Simulation summary

Q: What does r2SCAN give for ErMn2Ge2 [I4/mmm, No. 139]?
A: The ΔH_f is -0.56 eV atom⁻¹.

Task: estimate the r2SCAN result for CaTi(BO3)2 [R-3].
Answer: ΔH_f -3.04 eV atom⁻¹

Q: What does r2SCAN give for ErAlB4 [Cmmm, No. 65]?
A: The ΔH_f is -0.56 eV atom⁻¹.

Task: estimate the r2SCAN result for RuBe2Si [Fm-3m, No. 225].
Answer: ΔH_f -0.02 eV atom⁻¹

Q: What does r2SCAN+D4 give for Cd3(OH)6·2H2O [P-1, No. 2]?
A: The ΔH_f is -1.12 eV atom⁻¹.

Q: What does r2SCAN give for MgHg2 [I4/mmm, No. 139]?
A: The ΔH_f is -0.14 eV atom⁻¹.
As measured, it has a formation enthalpy of -60.5 kJ/mol (298 K, Knudsen effusion mass spectrometry).

Task: estimate the r2SCAN+rVV10 result for FeOCl [Pmmn, No. 59].
Answer: ΔH_f -1.47 eV atom⁻¹
As measured, it has a formation enthalpy of -414.2 kJ/mol, or -1.431 eV/atom (powder, 298 K, calorimetry).

Q: What does r2SCAN give for LaIr3B2 [C2/m, No. 12]?
A: The ΔH_f is -0.48 eV atom⁻¹.

Task: estimate the r2SCAN+rVV10 result for K3BO3 [P21/c, No. 14].
Answer: ΔH_f -2.14 eV atom⁻¹

Q: What does r2SCAN+rVV10 give for CsBeBN2 [P1, No. 1]?
A: The ΔH_f is -1.06 eV atom⁻¹.

Q: What does r2SCAN give for CsCaHfF7 [Cmcm, No. 63]?
A: The ΔH_f is -3.99 eV atom⁻¹.

Q: What does r2SCAN+rVV10 give for BaBe2S3 [Cmcm, No. 63]?
A: The ΔH_f is -1.63 eV atom⁻¹.

Q: What does PBE give for Nd2NiAs2 [P-4m2, No. 115]?
A: The ΔH_f is -1.14 eV atom⁻¹.

Q: What does r2SCAN+rVV10 give for Sr2SCl2 [P-3m1]?
A: The ΔH_f is -2.70 eV atom⁻¹.

Q: What does r2SCAN give for FeCoP4 [P2/m, No. 10]?
A: The ΔH_f is -0.46 eV atom⁻¹.

Q: What does r2SCAN+rVV10 give for CsCu2ScBr6 [P1]?
A: The ΔH_f is -1.33 eV atom⁻¹.